Computed values

Crystal	Space group	lab value	Functional	Result
Bi₃Ir₂RhTi₃	Imm2	-	r²SCAN+rVV10	ρ_calc 11.49 g/cm3; formation energy with respect to competing phases 54 meV/atom; cohesive energy E_c 5.39 eV per atom
BaMnO2	Cmcm	-	r²SCAN	magnetic moment 0.00 μ_B/atom
BeCN₂	Cmme	-	r²SCAN	E_f -0.45 eV per atom
Fe(OH)Cl	Cmc21	-	r²SCAN+U+rVV10	atomic volume 12.9 Å³ per atom
Ni₂Ta₃Si	Fd-3m	-	r²SCAN+rVV10	ρ_calc 13.43 g/cm3; formation energy with respect to competing phases 84 meV/atom; cohesive energy E_c 7.04 eV per atom; DOS(E_F) 0.67 per eV per atom
Fe₃Cr₃GeAs₂	P-62m	-	GGA-PBE	ρ_calc 7.74 g/cm3; formation energy with respect to competing phases 57 meV/atom; cohesive energy E_c 4.18 eV per atom; DOS(E_F) 0.62 per eV per atom
HgSrCl₄	I4₁/a	-	the RPA on the volume (on PBEsol's orbitals)	equilibrium volume V_0 within the random phase approximation (RPA) 27.14 Å³ per atom
RhPdAl2	Fm-3m	-	r²SCAN	magnetic moment 0.00 μ_B/atom
tungsten mononitride	R-3m	WN (P-6m2): volume = 10.23 Å³/atom (diffraction)	GGA-PBE	atomic volume 16.0 Å³ per atom
TiEu₂O₅	P2₁/m	-	PBEsol with Hubbard-I f levels	calculated energy gap within Hubbard-I (either gapless or with a 4f level as a gap edge) 3.4 eV
PaLaRa₂O₆	P2₁/c	-	r²SCAN	atomic volume 18.5 Å³ per atom
GdCmO₃	P-3m1	-	r²SCAN	calculated electronic band gap 3.30 eV
Nb₆InS₈	P-6	-	r²SCAN	E_f -1.22 eV per atom
Lu2Mn3Fe	C2/m	-	GGA-PBE	ρ_calc 10.10 g/cm3; formation energy with respect to competing phases 15 meV/atom; cohesive energy E_c 4.19 eV per atom; DOS(E_F) 0.94 per eV per atom
La₂C₃N₆	C2/m	La2C3N6 (phase not stated): formation enthalpy = -229 kcal/mol (298 K)	r²SCAN+rVV10	E_f -0.95 eV per atom
LiCs₃BS₄	C2/m	-	GGA-PBE	ρ_calc 2.84 g/cm3; formation energy with respect to competing phases 39 meV/atom; cohesive energy E_c 3.50 eV per atom